{"compound": "B1 F7 Sn2", "space_group": "C2/m, #12", "method": "the learned potential PET-MAD, at its own relaxed structure and not DFT's", "MLIP-relaxed volume [A^3/atom]": 15.59, "formation energy from a machine learning potential at its own optimized geometries [eV per atom]": -2.705, "machine-learned force field energy above the hull of competing phases at MLFF-optimised geometries [meV atom⁻¹]": 9, "experimental value": "B1 F7 Sn2 (P21/c): volume = 16.80 Å³/atom (diffraction)"}